monoclinic Cd₄SeSTe₂ (Pm, monoclinic), (001) biaxial strain, ε = +1.2%
functional: PBEsol
cell volume per atom: 30.5 Å³ per atom

hexagonal tungsten carbide (WC) (P6₃mc, hexagonal)
functional: r2SCAN
cell volume per atom: 12.6 Å³ per atom
observed: WC (P-6m2): volume 10.38 Å³/atom (300 K, diffraction)

hexagonal B₂NP (P-6m2, hexagonal)
functional: LDA
cell volume per atom: 12.9 Å³ per atom

monoclinic Al₄As₃Sb (Cm, monoclinic)
functional: GFN1-xTB (tight binding)
cell volume per atom: 22.5 Å³ per atom

tetragonal Y₅Rh₁₁Co₄C₄ (P4/mmm, tetragonal)
functional: PBE
cell volume per atom: 14.2 Å³ per atom

Mg2SnSiN4 (I-4), -2% biaxial strain in the (001) plane
functional: PBEsol
cell volume per atom: 12.0 Å³ per atom

tetragonal SnHfO₄ (P-42₁m, tetragonal)
functional: LAK
cell volume per atom: 12.5 Å³ per atom

Rb2SnF6 (P-3)
functional: PET-OMat-S (machine-learned potential)
cell volume per atom: 18.3 Å³ per atom